{"formula": "Ti6Sb2O", "sg": "#164", "xc": "DFT (r2SCAN)", "current spin polarization P (majority minus minority) [%]": 0.00, "smallest principal plasma frequency [eV]": 2.70, "intraband plasma frequency maximised over crystal directions [eV]": 2.82, "ρ0λ [10⁻¹⁶ Ω m²]": 16.4, "ρλ along the best axis [10⁻¹⁶ Ω m²]": 16.0, "resistivity–mean free path product along the least favorable axis [10⁻¹⁶ Ω m²]": 16.6}
{"formula": "TaOCl3", "sg": "#176", "xc": "the Bethe-Salpeter equation for an X-ray absorption spectrum (on r²SCAN's bands)", "BSE-calculated cross-section σ at the first peak of the oxygen K-edge NEXAFS spectrum [Mb]": 3.75}
{"formula": "TiFeO3", "sg": "#33", "xc": "r²SCAN+U", "formation energy [eV per atom]": -2.5, "lab value": "TiFeO3 (R-3): formation enthalpy = -1237 kJ/mol, or -2.565 eV/atom (298 K, Kubaschewski's thermochemical tables)"}
{"formula": "FeMo8Ta", "sg": "#83", "xc": "DFT (r2SCAN)", "modulus of rigidity (G) [GPa]": 114, "E [GPa]": 296}
{"formula": "Ti7La4Pb4O24", "sg": "#64", "xc": "r²SCANh", "average volume per atom [Å3/atom]": 13}
{"formula": "WSc2O6", "sg": "#136", "xc": "DFT (r2SCAN)", "absolute ratio of negative- to positive-Grüneisen mode contributions to thermal expansion at 300 K, calculated with r²SCAN [%]": 11, "fully quasi-harmonic mean linear thermal expansivity at T = 300 K computed with r2SCAN [ppm/K]": 4.9}
{"formula": "In7Ag2Cu", "sg": "#139", "case": "without spin polarization", "xc": "DFT (r2SCAN)", "average volume per atom [Å3/atom]": 23}
{"formula": "GeAs", "sg": "#160", "xc": "DFT (r2SCAN)", "theoretical density [g/cm^3]": 4.84, "energy relative to the most stable decomposition products [meV/atom]": 17, "E_coh [eV per atom]": 3.42, "lab value": "GeAs (tetragonal high-pressure phase (distorted NaCl), quenched, I4mm): density = 6.1 g/cm³ (X-ray density)"}
{"formula": "monoclinic Dy2O3", "sg": "C2/m", "xc": "hybrid DFT (HSE06)", "remark": "4f levels left out", "calculated min. direct gap [eV]": 5.76, "calculated band gap including spin-orbit coupling [eV]": 5.54, "lab value": "Dy2O3 (Ia-3): band gap = 4.9 eV, band gap = 4.9 eV (optical edge)"}
{"formula": "orthorhombic SiAs2", "sg": "Pbam", "xc": "phonons at Γ and the response to a field (r²SCAN+rVV10)", "static dielectric constant εs (AMSET input)": 10.8, "effective PO phonon energy ħω_PO [meV]": 36}
{"formula": "VPtO4", "sg": "#65", "xc": "r²SCAN+U", "theoretical density [g/cm^3]": 8.29, "energy relative to the most stable decomposition products [meV/atom]": 6}
{"formula": "TiSi39C40", "sg": "#8", "case": "(001)-oriented surface", "xc": "DFT (r2SCAN)", "remark": "may be polar", "surface energy [J/m²]": 3.9}
{"formula": "KIn2Sb2", "sg": "R-3m", "case": "spin-orbit: if heavy", "xc": "the Boltzmann equation for a metal (r²SCAN, scaled by Ziman's formula, with PBEsol's spin-orbit correction)", "ρph(77 K) from Ziman's formula (r2SCAN, with any SOC correction) [μΩ-cm]": 21.55}
{"formula": "PtAu4", "sg": "I4/m", "xc": "DFT (r2SCAN)", "rms Fermi velocity [10⁵ m/s]": 10.55, "unscreened plasma frequency along a [eV]": 7.29, "ωp,b [eV]": 7.29, "c-axis plasma frequency [eV]": 7.07}
{"formula": "Mo14Nb17O16", "sg": "#123", "case": "without spin polarization", "xc": "DFT (r2SCAN)", "average volume per atom [Å3/atom]": 14}
{"formula": "In3Au2Cs", "sg": "#166", "xc": "phonons alone in PBEsol, at 300 K, with spin-orbit coupling", "phonon-limited electrical resistivity at 300 K including spin-orbit coupling [μΩ-cm]": 28.85, "conduction-electron mean free path at 300 K with spin-orbit effects included [nm]": 10.1}